Computed values

Calculations on FePt3 [I4/mmm] with LDA (remark: not the ground state) yield a volume of 14.0 Å³ per atom. Measurements on FePt3 (Pm-3m) find a volume of 14.42 Å³/atom (diffraction). Calculations on SrSbAsO6 [P312] with r2SCAN yield a volume of 13.5 Å³ per atom. With r2SCAN+rVV10, we obtain for Pb4HgSeTe4 [I4mm] a volume of 31.9 Å³ per atom. With PBEsol, we obtain for LaLuAl2O6 [R32] a volume of 10.4 Å³ per atom.